DFT results

NbSi3Ti2 (P-6m2, hexagonal) by GGA-PBEsol → density ρ 5.042 g/cm³, avg. NN distance r_NN 2.657 Å, cell length a 2.882 Å, cell parameter along the c axis 12.50 Å, ⟨d⟩ from the Si site to its 12 NNs 2.774 Å
ordered Cd0.125Zn0.875Se0.25Te0.75 (Pmm2, orthorhombic), under biaxial strain of -0.8% in the (010) plane by MACE-MPA-0 (machine-learned potential) → E_strained − E_unstrained 0.974 meV atom⁻¹, average in-plane stress (tensile positive) -0.671 GPa
BrCl2Na (R-3m, rhombohedral) by vdW-DF-cx (remark: doubtful: the cell is unstable against strain in DFT) → elastic tensor component C11 12.44 GPa, elastic tensor component C12 25.66 GPa, elastic tensor component C13 13.76 GPa, elastic tensor component C33 24.93 GPa, elastic tensor component C44 9.35 GPa
L21 AlCo2Mn, under biaxial strain of +1.2% in the (111) plane by AM05 → density of states within about 0.2 eV of the Fermi energy 0.572 states/eV per atom, Fermi velocity averaged over the Fermi surface 1.558 10⁵ m/s, electron spin polarization in an energy window around E_F 76.27 %, largest on-site spin moment 2.630 Bohr magnetons, E_strained − E_unstrained 4.487 meV atom⁻¹, average in-plane stress (tensile positive) 5.572 GPa
fluorite calcium fluoride, -1% [110] uniaxial strain by GGA-PBEsol → lowest optical phonon frequency at Γ (imaginary shown as negative) 244.2 cm^-1, average high-frequency dielectric constant 2.326, directionally averaged long-wavelength refractive index 1.525; vs experiment: unstrained CaF2 (Fm-3m): electronic permittivity 2.04; unstrained CaF2 (fluorite, Fm-3m): refractive index 1.434 (visible light)
Ba3Lu4O9 (R32, rhombohedral), under biaxial strain of +2% in the (0001) plane by HSE → theoretical energy gap 4.55 eV; vs experiment: unstrained Ba3Lu4O9 (R3): band gap 5.64 eV (powder, diffuse reflectance)
magnesium germanide (P4/nmm, tetragonal) by revTPSS (remark: doubtful: it includes the strain energy of another functional's geometry) → relative energy E_rel (reference: Fm-3m structure) 59.13 meV atom⁻¹
ordered Zn0.25Cd0.75Se0.25Te0.75 (Pmm2, orthorhombic) by GGA-PBEsol → compression modulus 46 GPa